DFT results

At the PBEsol level, InAl5N6 (P3m1) (at p = 5 GPa) shows a static relative permittivity of 9.2.

According to PBEsol, ordered CsI0.5Br0.5 (Fm-3m) (+1.6% isotropic strain within the (001) plane) has a static relative permittivity of 9.5.

According to r²SCAN+D4, AcBr3 (P6_3/m) has a static relative permittivity of 8.2.

According to PBEsol, ordered YSc0.5In0.5N2 (C2/m) has a static relative permittivity of 49.3.

At the PBE level, ordered Mg0.5Zn0.5O (R3m) ((0001) in-plane biaxial strain of +3%, no out-of-plane cell relaxation) shows a static relative permittivity of 8.9.

According to LDA, MgZnSe2 (R3m) has a static relative permittivity of 8.6.

At the LDA level, zincblende AlSb (-3% isotropic strain within the (001) plane) shows a static relative permittivity of 12.9. In the lab, unstrained AlSb (cubic, F-43m) shows a static permittivity of 11.21.

According to PBEsol, Sr2BN2Br (R-3m) (-3% isotropic strain within the (0001) plane) has a static relative permittivity of 7.5.

At the PBEsol level, In2AlP3 (Imm2) (remark: doubtful) shows a static relative permittivity of 12.8.

According to PBEsol, Tl2SiF6 (Fm-3m) ((111) in-plane biaxial strain of -3%, no out-of-plane cell relaxation) (remark: doubtful) has a static relative permittivity of 10.9.

At the PBEsol level, cubic BAs (shear strain of +3.38% between the [110] and [001] directions) shows a static relative permittivity of 10.0.

According to PBE, ordered Sr0.5Ba0.5F2 (P4/mmm) has a static relative permittivity of 8.3.

According to PBE, βII-Li3VO4 (under uniaxial strain of -1.6% in the [010] direction) has a static relative permittivity of 6.9. In experiments on unstrained Li3VO4 (Pmn21), the static permittivity is 6.65 (powder, microwave dielectric measurement).

According to PBEsol, rutile-type SiO2 (at p = 4 GPa) has a static relative permittivity of 10.5. When SiO2 (amorphous) at ambient pressure is measured, the static permittivity is 3.78 (298 K).

According to PBEsol, anatase-type SnO2 (I41/amd) (-3% uniaxial strain along [110]) has a static relative permittivity of 9.5. In the lab, unstrained SnO2 (P42/mnm) shows a static permittivity of 9 (ceramic).

According to PBEsol, ordered Hf0.5Zr0.5O2 (P-4m2) (-1.6% isotropic strain within the (110) plane) has a static relative permittivity of 39.7. When Hf0.5Zr0.5O2 (alloy, mixed orthorhombic/tetragonal) is measured, the static permittivity is 36 (298 K, 10 nm ALD film, oxygen-rich (10 s ozone dose), 1 kHz, zero bias, small-signal capacitance).